Computed values

At the r2SCAN meta-GGA level, GaAl4N2As3 (space group R3m, no. 160) (biaxially strained by +1.5% in the (0001) plane, cell otherwise fixed) (remark: without LO-TO splitting) shows a highest zone-center phonon frequency of 712 cm⁻¹.

At the HSE06+D3 level, Bi4Sb2S3 (space group P-3m1) (+2.25% biaxial strain in the (0001) plane) (remark: without LO-TO splitting) shows a highest zone-center phonon frequency of 219 cm⁻¹.

At the PET-OMat-S (machine-learned potential) level, MgZn2P2 (space group P-3m1, no. 164) (remark: without LO-TO splitting) shows a highest zone-center phonon frequency of 288 cm⁻¹.

At the MACE-MPA-0 (machine-learned potential) level, ordered Ta0.5Nb0.5As2 (space group Cm, no. 8) (-3% strain applied along the [001] axis) (remark: without LO-TO splitting) shows a highest zone-center phonon frequency of 265 cm⁻¹.

At the PET-OMAD-S (machine-learned potential) level, SnPbSi2O8 (space group C2/m, no. 12) (remark: without LO-TO splitting) shows a highest zone-center phonon frequency of 791 cm⁻¹.

According to r²SCAN+rVV10, Ti2SSeTe2 (space group P3m1) (-3.6% biaxial strain in the (0001) plane, other dimensions held) (remark: without LO-TO splitting) has a highest zone-center phonon frequency of 378 cm⁻¹.

At the SevenNet-l3i5 (machine-learned potential) level, ilmenite-type NaMnCl3 (biaxial ε∥ = -3%, (11-20) plane) (remark: without LO-TO splitting) shows a highest zone-center phonon frequency of 245 cm⁻¹.

At the HSE06 hybrid DFT level, antiperovskite Ca3SnO (biaxial ε∥ = -0.75%, (111) plane) (remark: without LO-TO splitting) shows a highest zone-center phonon frequency of 297 cm⁻¹.

At the PET-OMAD-S (machine-learned potential) level, Ba2SnS3 (space group P-3m1) (remark: without LO-TO splitting) shows a highest zone-center phonon frequency of 235 cm⁻¹.

At the r²SCAN+D3(BJ) level, ZnCd2S3 (space group Cmc21) (remark: without LO-TO splitting) shows a highest zone-center phonon frequency of 323 cm⁻¹.

At the HSE06 hybrid DFT level, B19 TiPt (+4.5% uniaxial deformation along [001], cell otherwise fixed) (remark: without LO-TO splitting) shows a highest zone-center phonon frequency of 248 cm⁻¹.

According to DFT (PBEsol), Ni2Ge (space group P63/mmc) (-1% biaxial strain in the (0001) plane) (remark: without LO-TO splitting) has a highest zone-center phonon frequency of 316 cm⁻¹.

According to vdW-DF2, Cs2SnCl4Br2 (space group C2/m, no. 12) (remark: without LO-TO splitting) has a highest zone-center phonon frequency of 240 cm⁻¹.

At the PET-MAD-S 1.6 (machine-learned potential) level, Ti4Ru (space group I4/m, no. 87) (in the Zr4Ru lattice) (remark: without LO-TO splitting) shows a highest zone-center phonon frequency of 213 cm⁻¹.

According to r2SCAN meta-GGA, Rb4GaI5 (space group I4, no. 79) (remark: without LO-TO splitting) has a highest zone-center phonon frequency of 98 cm⁻¹.

According to GFN1-xTB (tight binding), 2H-WSe2 ([11-20]–[1-100] shear strain: +2.4%) (remark: without LO-TO splitting) has a highest zone-center phonon frequency of 311 cm⁻¹. Measurements on unstrained WSe2 (P63/mmc) find a highest zone-centre phonon of 310 cm⁻¹ (resonant Raman scattering).